DFT results

When PdPt4La (P-6m2) is calculated with SG4, the cell volume per atom is 18.1 Å3/atom.
We ran PBEsol on LaTi2Ga2 (I4/mmm) and found that its cell volume per atom is 20.6 Å3/atom.
When Cd4Mg2SeS3Te2 (P1) is calculated with r²SCAN, the cell volume per atom is 28.2 Å3/atom.
When Pt3Co3MoCr2Ta3 (P-1) is calculated with PET-OMat-S (machine-learned potential), the cell volume per atom is 14.2 Å3/atom.
When CuAu-ordered AIS is calculated with r2SCAN+SOC, the cell volume per atom is 24.5 Å3/atom. As measured, AgInS2 (R-3m) has a volume of 19.76 Å³/atom (diffraction).
When Al4In3P7 (R3m) is calculated with r²SCAN, the cell volume per atom is 22.7 Å3/atom.
When AgNa3Cl3Br (Pm-3m) is calculated with r²SCAN, the cell volume per atom is 22.8 Å3/atom.
We ran SevenNet-l3i5+D3(BJ) (machine-learned potential) on arsenic(III) selenide (As2Se3) (P-3m1) (+2.4% biaxial strain parallel to (0001)) and found that its cell volume per atom is 23.7 Å3/atom. Experiment gives unstrained As2Se3 (P21/c) a volume of 25.62 Å³/atom (diffraction).
We ran PET-MAD-S 1.6 (machine-learned potential) on AlBN2 (P-4m2) and found that its cell volume per atom is 8.0 Å3/atom.
When Zn3Mg2 (R-3m) is calculated with r²SCAN, the cell volume per atom is 17.5 Å3/atom.
When ZrAuGe2 (P4/mmm) is calculated with PET-OMAD-S (machine-learned potential), the cell volume per atom is 17.4 Å3/atom.
When NaGeCl3 (R3c) is calculated with mBEEF, the cell volume per atom is 30.5 Å3/atom.
When Al3GaZn2O8 (R-3m) (+1.2% biaxial strain parallel to (0001)) is calculated with PET-MAD-S 1.6 (machine-learned potential), the cell volume per atom is 9.8 Å3/atom.
When orthorhombic SnAg3 (under uniaxial strain of +1.5% in the [010] direction) is calculated with r2SCAN+SOC, the cell volume per atom is 18.9 Å3/atom. In experiments on unstrained SnAg3 (Pmmn), the volume is 18.49 Å³/atom (diffraction).
When Hf2Ge (I4/mcm) is calculated with r2SCAN+SOC, the cell volume per atom is 19.2 Å3/atom.
We ran r²SCAN on SnGeSi (Imm2) and found that its cell volume per atom is 25.6 Å3/atom.
We ran MACE-MPA-0 (machine-learned potential) on cupric sulfide (CuS) (F-43m) and found that its cell volume per atom is 18.0 Å3/atom. Measurements on CuS (P63/mmc) find a volume of 17.04 Å³/atom (diffraction).
We ran LDA on CoHf2 (I4/mcm) and found that its cell volume per atom is 16.7 Å3/atom.
When wolframite-type gallium tantalate (+1.2% biaxial strain parallel to (001)) is calculated with r²SCAN, the cell volume per atom is 10.8 Å3/atom.
When Pt4AgTiCu4 (Pmmm) (-4.5% biaxial strain in the (100) plane) is calculated with EAM (force field) (remark: doubtful: it relaxed to a cell whose proportions differ from the given one's by over 8%), the cell volume per atom is 13.3 Å3/atom.
We ran PBEsol on CuCa2O2I (R-3m) and found that its cell volume per atom is 20.1 Å3/atom.
When Nb3Rh (Pm-3n) is calculated with PBEsol, the cell volume per atom is 16.6 Å3/atom. Experiment gives Nb3Rh (Pm-3n) a volume of 16.73 Å³/atom (diffraction).
When chalcopyrite cadmium tin arsenide (under uniaxial strain of +3% in the [110] direction) is calculated with SG4, the cell volume per atom is 28.2 Å3/atom.
We ran PET-OMat-S (machine-learned potential) on Sr2STe (R3m) and found that its cell volume per atom is 32.9 Å3/atom.
When InWO4 (P2_1/c) (under uniaxial strain of -2.4% in the [100] direction) is calculated with HSE06, the cell volume per atom is 11.9 Å3/atom.
We ran PBE0 on Y2MgSiO6 (R-3) and found that its cell volume per atom is 10.2 Å3/atom.
When magnesium telluride (MgTe) (R3m) (-1% biaxial strain parallel to (0001)) is calculated with r²SCAN, the cell volume per atom is 33.4 Å3/atom. Measurements on unstrained MgTe (P63mc) find a volume of 32.42 Å³/atom (diffraction).
We ran PBEsol on Si2Sn (P4/nmm) and found that its cell volume per atom is 23.5 Å3/atom.
We ran SevenNet-l3i5 (machine-learned potential) on Pd2ZrSr (P4/mmm) and found that its cell volume per atom is 22.4 Å3/atom.
When Al4Rh2Pt (Cmmm) is calculated with rev-vdW-DF2, the cell volume per atom is 15.0 Å3/atom.
When Cu6NbTi (P4/mmm) is calculated with PBEsol, the cell volume per atom is 12.7 Å3/atom.
We ran PET-OMAD-S (machine-learned potential) on Al4BNP4 (R3m) and found that its cell volume per atom is 16.4 Å3/atom.